With DFT (PBE), we obtain for Na3NbTe4 (P-43m) a total magnetic moment per atom of 0.00 μB/atom.
Calculations on rhombohedral BeSiN2 (#160) with r2SCAN meta-GGA yield a formation energy from the elements of -1.23 eV per atom.
Calculations on tetragonal Ba2CrWO6 (#139) with r²SCAN+U yield a crystallographic density Dx of 7.77 g cm⁻³ and a ΔE vs. competing phases of 34 meV/atom.
Calculations on orthorhombic SnWO4 (#36) with r2SCAN meta-GGA yield a volume per atom of 13.8 Å3/atom. Experiment gives SnWO4 (Pnna) a volume of 13.65 Å³/atom (diffraction).